Calculated properties

Within GGA-PBEsol, rhombohedral Rb3NbSeTe3 (space group R3m) (+2.4% (0001) biaxial strain) is found to have an average volume per atom of 41.2 Å³/atom.
tetragonal ScHfNi (space group P4/nmm) was studied in r2SCAN+rVV10, where its average volume per atom equals 19.4 Å³/atom.
trigonal ordered Sn0.25Ge0.125Si0.625 (space group P3m1) was studied in r2SCAN-L, where its average volume per atom equals 23.9 Å³/atom.
cubic Ti4O (space group Pm-3m) was studied in HSEsol, where its average volume per atom equals 13.8 Å³/atom.
Within r²SCAN, monoclinic InAl6Sb3As4 (space group C2/m) is found to have an average volume per atom of 21.1 Å³/atom.
CsCaP (space group P4/nmm) (+1% biaxial strain in the (001) plane) was studied in r2SCAN+D4, where its average volume per atom equals 35.0 Å³/atom.
Within CHGNet 0.3.0 (machine-learned potential), rhombohedral AgNbO3 (space group R-3c) is found to have an average volume per atom of 12.6 Å³/atom. Experiment gives AgNbO3 (Pbcm) a volume of 12.15 Å³/atom (292 K, diffraction).
Within r2SCAN+SOC, tetragonal Sc2Rh4CuPtB2 (space group I4/mmm) is found to have an average volume per atom of 13.7 Å³/atom.
tetragonal Al3PSb2 (space group I-4m2) was studied in r²SCAN, where its average volume per atom equals 26.2 Å³/atom.
tetragonal Cu2ZnAsS4 (space group I-42m) was studied in r²SCAN, where its average volume per atom equals 19.3 Å³/atom.
Within LDA, hexagonal IrPd (space group P-6m2) is found to have an average volume per atom of 14.1 Å³/atom.
Within r²SCAN, tetragonal MgCdCu (space group P4/nmm) is found to have an average volume per atom of 17.4 Å³/atom.
Within r2SCAN+rVV10, orthorhombic SiS2 is found to have an average volume per atom of 24.2 Å³/atom. When it is measured, the volume is 24.65 Å³/atom (diffraction).
rhombohedral B3Al2N3P2 (space group R3m) was studied in PET-OMat-S (machine-learned potential), where its average volume per atom equals 10.4 Å³/atom.
tetragonal GeSi11 (space group P-4m2) was studied in GFN1-xTB (tight binding), where its average volume per atom equals 22.2 Å³/atom.
NaHg2GaS4 (space group I-42m) was studied in r2SCAN+D3(BJ)+SOC, where its average volume per atom equals 23.9 Å³/atom.